[PBEsol] SrSnP, (100) film, about 9 Å thick (on the ordered crystal's own axes), with Ga for the outermost Sn: average nearest-neighbour interatomic distance = 2.562 Å, thickness d from the bottommost to the topmost atom = 6.296 Å, distance from a substituted site to the nearest host atom in the film = 2.231 Å
[HSE06@PBE] CaMgGe (F-43m): calculated smallest valence-to-conduction band gap at the same k-point = 1.612 eV
[HSE06] KCaCO3F (P-6m2), (11-20) slab, 12.7 Å thin film: CBM depth below vacuum = 1.46 eV
[PET-MAD-S 1.6 (machine-learned potential)] CdZn2S2Se (I-4m2), neutral Cu interstitial, 30-atom cell, from the pure elements: ΔE_f = 1.51 eV
[PBEsol] SnSiO4 (Cmmm), (010) slab, 6.4 Å thin film: specific surface energy = 1.07 J/m2
[PBE] InBP2 (R3m), (11-20) surface, 7.4 Å film: calculated energy gap = 0.60 eV
[HSE06@PBE] Sr2MgH6, (10-10) film, about 9 Å thick (on the ordered crystal's own axes), with Br for the outermost H: CBM depth below vacuum = 1.96 eV
[PBE+D3(BJ)] 3R-MoSSe (R3m), sheet, 2 layers (remark: doubtful): CBM depth below vacuum = 4.91 eV
[PBEsol] InGaScAlO6 (Cm): static ε_r = 11.3
[AM05] Si8GeCSn6 (Cm): near-Fermi-level density of states (DOS, window half-width ≈ 0.4 eV) = 0.200 states/eV per atom
[rev-vdW-DF2] NbSnS2Se2 (Pm), ultrathin sheet, thickness 1 layer: near-Fermi-level density of states (DOS, window half-width ≈ 0.2 eV) = 0.387 states/eV per atom
[PBE+D3(BJ)] Si5C3Ge2 (Cm), Va_C^0 (site 3 of 3), periodic cell with 30 atoms: near-Fermi-level density of states (DOS, window half-width ≈ 0.4 eV) = 0.216 states/eV per atom
[PBE+D3(BJ)] InGaSSe (P-6m2), N_S, 1/8 substitution: lattice parameter along the a axis = 3.778 Å, c lattice constant = 15.93 Å, average bond length at the dopant site (3 nearest neighbors) = 1.973 Å, ΔV/V (per-atom volumes) = -3.283 %
[r²SCAN] SrScSi4 (I-4m2), (100) slab, 6.3 Å thin film (remark: doubtful): near-Fermi-level density of states (DOS, window half-width ≈ 0.2 eV) = 0.427 states/eV per atom
[PBE] C49 hafnium disilicide: volume = 16.4 A^3/atom [experiment: volume 16.23 Å³/atom (diffraction)]
[LDA] AgCu (P4/nmm), (001) slab, 7.2 Å thin film: near-Fermi-level density of states (DOS, window half-width ≈ 0.2 eV) = 0.299 states/eV per atom
[PBEsol] In2Ga3As5 (R3m), (11-20) slab, 8.2 Å thin film: calculated smallest valence-to-conduction band gap at the same k-point = 1.057 eV [experiment: Ga0.6In0.4As (alloy, F-43m): band gap 0.9 eV (polycrystal, direct, n-type, extrapolated to 0 K, optical absorption)]
[LDA] LaPd2As2 (I4/mmm): calculated energy gap = 0.00 eV [experiment: band gap 0 eV (ThCr2Si2 type, collapsed tetragonal, a metal, no gap)]
[SevenNet-0 (machine-learned potential)] YB6 (Pm-3m), neutral B interstitial, 28-atom cell, Y-rich (remark: doubtful): ΔE_f = 1.23 eV
[LDA] CuPt-ordered InGaSb2 (R3m), Sn_In, 14.3% Sn doping: lattice parameter along the a axis = 4.420 Å, c lattice constant = 21.75 Å, average bond length at the dopant site (4 nearest neighbors) = 2.794 Å, ΔV/V (per-atom volumes) = 0.999 %
[PBEsol] ScPdZnAl (F-43m), (110) slab, 6.8 Å thin film: vacuum work function = 4.06 eV
[PBEsol] KHgSb (P63/mmc), Se_Sb, 12.5% Se doping: lattice parameter along the a axis = 4.812 Å, average bond length at the dopant site (3 nearest neighbors) = 2.794 Å, ΔV/V (per-atom volumes) = -1.453 %
[LDA] NaSbSeTe (Pmn21), ultrathin sheet, thickness 1 layer: calculated smallest valence-to-conduction band gap at the same k-point = 0.319 eV
[PBE+D3(BJ)] In4Se3S (Cm), ultrathin sheet, thickness 1 layer (remark: doubtful): CBM depth below vacuum = 4.41 eV
[PBE] Sr2ZrTiO6 (Fm-3m): volume = 13.4 A^3/atom
[PBE] HfAuGa (P-6m2), (11-20) slab, 6.7 Å thin film: vacuum work function = 4.46 eV
[LDA] TiSnS2Se2 (C2/m): lowest Γ-point phonon frequency excluding acoustic modes (imaginary reported as negative) = -37.56 1/cm
[PBE] CdCaAsCl (P-6m2): volume = 29.4 A^3/atom
[PBEsol] Cd5S3SeTe (R3m), (11-20) slab, 6.4 Å thin film: specific surface energy = 0.36 J/m2
[HSE06@PBE] WMo3S2Se6 (P3m1): calculated widest DOS gap near the Fermi level E_F = 1.061 eV, calculated energy of the lowest unoccupied state relative to the highest occupied state = 1.061 eV
[PBEsol] TaNbSe8 (P422): density of states at the Fermi energy = 0.257 states/eV per atom
[rev-vdW-DF2] TeSO6 (R-3), Nb substituting for Te, 1 in 4: calculated widest DOS gap near the Fermi level E_F = 1.534 eV, calculated energy of the lowest unoccupied state relative to the highest occupied state = 0.000 eV